Computed values

When tetragonal NbTi2CN2 (I4mm, tetragonal) is calculated with DFT (PBEsol), the volume is 9.9 Å³ per atom.
We ran DFT (PBEsol) on Er4Co4B3C (Fmmm) and found that its volume is 15.3 Å³ per atom.
We ran DFT (PBEsol) on tetragonal Cu2RuHf3 (P4/mmm, tetragonal) and found that its volume is 16.4 Å³ per atom.
When cubic RuCaSrBaO6 (F-43m, cubic) is calculated with r²SCAN+D3(BJ) (remark: not the ground state), the volume is 14.0 Å³ per atom.
We ran PET-OMat-S (machine-learned potential) on Ba3MnN3 (P63/m) and found that its volume is 23.7 Å³ per atom.
We ran SCAN+rVV10 on ScAlTe3 (R-3) and found that its volume is 28.2 Å³ per atom.
We ran vdW-DF2 on orthorhombic HgSe (Cmc2_1, orthorhombic) and found that its volume is 34.2 Å³ per atom. In the lab, HgSe (F-43m) shows a volume of 27.98 Å³/atom (diffraction).
We ran DFT (PBEsol) on triclinic ZrIn2Tl2Te4 (P-1, triclinic) and found that its volume is 30.8 Å³ per atom.
We ran DFT (PBEsol) on ScMn3Ni6Cu6 (R3) and found that its volume is 12.0 Å³ per atom.
When Zr2Ti2Si3GeTe4 (Fmm2) is calculated with HSE06 hybrid DFT (remark: doubtful: it relaxed to a cell whose proportions differ from the given one's by over 8%), the volume is 21.8 Å³ per atom.
When tetragonal SrRbSb (P4/nmm, tetragonal) is calculated with PET-OMAD-S (machine-learned potential), the volume is 44.2 Å³ per atom.
When orthorhombic In2Pd (Fddd, orthorhombic) is calculated with r2SCAN meta-GGA, the volume is 20.5 Å³ per atom.
We ran r2SCAN meta-GGA on monoclinic RuZrHfSi2 (C2/m, monoclinic) and found that its volume is 16.7 Å³ per atom.
When monoclinic Al2AgCuO4 (P2/m, monoclinic) is calculated with r2SCAN meta-GGA, the volume is 10.4 Å³ per atom.
When Rh4Pt (I4/m) is calculated with r2SCAN meta-GGA, the volume is 14.0 Å³ per atom.
We ran SevenNet-0 (machine-learned potential) on orthorhombic InSbO4 (Cmmm, orthorhombic) and found that its volume is 12.8 Å³ per atom.